DFT results

According to DFT-r2SCAN, cubic MgZn$_3$S$_4$ (space group P$\bar{4}$3m, no. 215) has a calculated band gap of 2.95 eV. When Zn0.75Mg0.25S (alloy, P63mc) is measured, the band gap is 3.95 eV (film, 300 K, optical transmission).
According to DFT-PBE, tetragonal K$_2$BrI (space group P4/mmm, no. 123) has a lattice constant a of 4.188 Å and a lattice constant c of 8.372 Å.
According to DFT-PBEsol, Al6AsP2Sb3 (space group P31m) has a volume of 25.0 Å³ per atom.
According to DFT-HSE06, the (11$\bar{2}$0) rhombohedral CdHgSSe surface (space group R3m, no. 160) (8.4 Å film) has an ionization energy of 6.12 eV.
At the DFT (LDA) level, CdZnTeSe (space group R3m) (remark: doubtful: the cell and its end members may not have kept one structure) shows an energy of mixing from CdZnSe2 and CdZnTe2 in the R3m structure of -6.332 meV/atom.
According to DFT (LDA), the (11$\bar{2}$0) rhombohedral VSiC$_2$ surface (space group R3m, no. 160) (7.7 Å film) has a calculated band gap of 0.00 eV.
According to DFT-PBEsol, the (110) cubic nickel disilicide surface (space group Fm$\bar{3}$m, no. 225) (5.7 Å film) has a surface energy of 1.50 J/m².
According to DFT-PBE, the (010) monoclinic Ga$_2$AlAs$_2$Sb surface (space group Cm, no. 8) (6.3 Å film) has an ionization energy of 4.97 eV.
According to DFT (LDA), the (110) tetragonal CoNiAl$_2$ surface (space group P4/mmm, no. 123) (5.9 Å film) has a mean distance to the nearest neighbour of 2.394 Å, a distance between the film's outermost nuclei of 4.167 Å and a shortest distance between two atoms of 2.347 Å.
At the DFT-r2SCAN level, a neutral carbon vacancy defect (VC) (next to 3 Al and 3 Zr) in rhombohedral Al$_4$Zr$_2$C$_5$ (space group R$\bar{3}$m, no. 166) (44-atom cell) shows a density of states within about 0.4 eV of the Fermi level of 0.143 states/eV per atom.
At the PBE+D3 level, orthorhombic diantimony triselenide (space group Pnma, no. 62) (remark: doubtful) shows an electron effective mass of 0.16 electron masses. Experimentally, it has an electron mass of 2.2 m_e.
According to PET-OMAD-S (machine-learned potential), rhombohedral Ge$_2$Sn$_3$Si$_3$ (space group R3m, no. 160) has a bulk modulus of 59 GPa.
According to MACE-MPA-0 (machine-learned potential), Al4PAs2Sb (space group R3m) (remark: without LO-TO splitting) has a highest zone-center phonon of 393 cm⁻¹.
According to MACE-MPA-0 (machine-learned potential), a neutral niobium interstitial (Nb$_\text{i}$) in tetragonal Nb$_5$Se$_4$ (space group I4/m, no. 87) (27-atom cell, Se-rich) has a formation energy of 3.87 eV.
According to PBE+D3(BJ), an isolated sheet of 3R-tungsten(IV) sulfide (space group R3m, no. 160) (2 layers) has a calculated band gap of 1.38 eV. Measurements on WS2 (R3m) find an optical gap of 2.0 eV (nanostructure, 1 layer, 295 K, photoluminescence).
According to DFT-PBE, the (110) orthorhombic Fe$_2$PtNi surface (space group Pmmm, no. 47) (6.4 Å film) has a magnetic moment of 1.73 μB per atom.
According to PET-MAD-S 1.6 (machine-learned potential), the (111) cubic molybdenum surface (space group Im$\bar{3}$m, no. 229) (5.4 Å film) has a surface energy of 3.15 J/m². In the lab, Mo (Im-3m) shows a mean surface energy of 1.96 J/m² (at melting point).
At the rVV10 level, monoclinic WReS$_3$Te (space group P2$_1$/m, no. 11) shows a density of states within about 0.4 eV of the Fermi level of 0.407 states/eV per atom.
According to HSE03, the (010) surface of Sc2TiSiO7 (space group Cm) (13.0 Å film) has a calculated band gap of 5.37 eV.
According to DFT-PBE, the (001) surface of rock-salt HfN (space group Fm-3m) (13.6 Å film) has a surface energy of 1.44 J/m².
At the DFT-PBEsol level, a neutral molybdenum vacancy defect (VMo) (site 2 of 2) in trigonal WMoN$_2$ (space group P3m1, no. 156) (32-atom cell) shows a density of states within about 0.4 eV of the Fermi level of 0.350 states/eV per atom.
At the DFT-PBE level, gold at the magnesium position (AuMg) in sellaite (magnesium difluoride) (under +1.5% of biaxial strain in the (001) plane, 1 in 8) shows a net spin moment of the cell of 1 μB and a largest spin moment on one atom of 0.646 μB.
At the SCAN level, indium at the cadmium position (InCd) in rhombohedral CdHgSeTe (space group R3m, no. 160) (1 in 7) (remark: doubtful: it includes the strain energy of another functional's geometry) shows a substitution energy of 0.72 eV.
At the PBE+D3(BJ) level, lanthanum at the calcium position (LaCa) in cotunnite-type calcium dihydride (1 in 8) (remark: doubtful) shows a net spin moment of the cell of 0.454 μB and a largest spin moment on one atom of 0.124 μB.
At the DFT-r2SCAN level, a neutral tellurium vacancy defect (VTe) (3-fold site) in a sheet of GeSb$_2$Se$_2$Te$_2$ (28-atom cell) shows a height between the outermost atoms of 10.86 Å, a mean outward shift of the defect site's first shell of neighbours of -0.162 Å and a largest shift of a host atom of 0.399 Å.
At the DFT-PBE level, rhombohedral PdAu (space group R$\bar{3}$m, no. 166) shows a mean Fermi velocity of 4.966 10⁵ m/s.
At the PET-OMAD-S (machine-learned potential) level, the (11-20) surface of Al3N2As (space group P3m1) (4.9 Å film) shows a surface energy of 0.88 J/m².
According to revPBE, the (11$\bar{2}$0) trigonal CuFeOSe surface (space group P3m1, no. 156) (3.5 Å film) (remark: not the ground state) has a work function of 4.68 eV.
At the HSE06@PBE level, the (11-20) surface of ZnSiN2 (space group P3m1) (9.1 Å film) shows an electron affinity of 3.62 eV.
At the DFT (LDA) level, the (001) FeB-type manganese monoboride surface (4.1 Å film) (remark: doubtful) shows a magnetic moment of 0.49 μB per atom.
At the PET-OMAD-S (machine-learned potential) level, Y$_2$ZnSe$_4$ spinel shows a volume of 26.1 Å³ per atom.
At the PBE+D3 level, antimony at the germanium position (SbGe) (site 1 of 5) in triclinic Si$_7$Ge$_5$N$_{16}$ (space group P1, no. 1) (1 in 5) shows a net spin moment of the cell of 1 μB and a largest spin moment on one atom of 0.468 μB.